SCAN predicts that In6AuNiCoPd (space group Pm) (remark: doubtful: it includes the strain energy of another functional's geometry) has a formation energy of -0.22 eV/atom. HSE predicts that GaInHf6N (space group F-43m) (remark: doubtful: it includes the strain energy of another functional's geometry) has a formation energy of -0.56 eV/atom. r²SCAN gives Co2La4Si3Ge (space group Cm) a formation energy of -0.64 eV/atom. MACE-MPA-0 (machine-learned potential) predicts that Ga6NiFe (space group Pmn2_1) has a formation energy of -0.23 eV/atom. optB86b-vdW predicts that SrLaPd2As2 (space group Imm2) (remark: doubtful: it includes the strain energy of another functional's geometry) has a formation energy of -1.13 eV/atom. HSE predicts that Ti4MgCa3O12 (space group Pm) has a formation energy of -3.24 eV/atom. SOGGA gives CoTiSr2Ba2O8 (space group Amm2) (remark: doubtful: it includes the strain energy of another functional's geometry) a formation energy of -2.58 eV/atom. MACE-MPA-0 (machine-learned potential) predicts that Ag4TeO4S (space group P2_13) has a formation energy of -0.78 eV/atom. HSE predicts that MoNbS2Se2 (space group Imm2) (remark: doubtful: it includes the strain energy of another functional's geometry) has a formation energy of -0.94 eV/atom. GGA-PBEsol gives Ni3AlRh4Mo8 (space group I4/mmm) a formation energy of -0.09 eV/atom. LDA predicts that ZnAg2Cl4 (space group I-4) (remark: doubtful: it includes the strain energy of another functional's geometry) has a formation energy of -0.83 eV/atom. GGA-PBEsol predicts that MoTiZr3C4 (space group Cm) has a formation energy of -0.71 eV/atom. r2SCAN+D3(BJ) gives PtSn3S8 (space group P2/m) a formation energy of -0.57 eV/atom. GGA-PBEsol predicts that Cu2In2Sb (space group C2/m) has a formation energy of 0.09 eV/atom. GGA-PBEsol gives Ta5Mo4Ni (space group P4/mmm) a formation energy of -0.17 eV/atom. r²SCAN gives ordered MgIn0.8Al0.2 (space group P4/mmm) a formation energy of -0.10 eV/atom. PET-MAD-S 1.6 (machine-learned potential) gives Ta3S4 (space group P6_3/m) a formation energy of -1.20 eV/atom. rVV10 predicts that a two-dimensional (2D) nanosheet of AgC2S2O6F6 (silver(II) triflate) (space group P-1) (1 layer thick) has a formation energy of -1.28 eV/atom. PET-OMat-S (machine-learned potential) gives D024 Pd3Zr a formation energy of -0.82 eV/atom. Experimentally, it has a formation enthalpy of -337.6 kJ/mol (powder, direct synthesis calorimetry). rVV10 gives a two-dimensional (2D) nanosheet of V2TiHfSe8 (space group C2/m) (1 layer thick) a formation energy of -0.78 eV/atom. r2SCAN+D3(BJ) predicts that a sheet of TaPtSe3Te (space group Cm) (1 layer) has a formation energy of -0.42 eV/atom. HSE06+D3(BJ) predicts that ordered NiSe1.5S0.5 (space group C2/m) (remark: doubtful: it includes the strain energy of another functional's geometry) has a formation energy of -0.36 eV/atom. MACE-MPA-0 (machine-learned potential) predicts that PdBr3 (space group C2/m) (remark: doubtful: it includes the strain energy of another functional's geometry) has a formation energy of -0.40 eV/atom. r²SCAN gives NbMoN (space group P3m1) a formation energy of -0.54 eV/atom.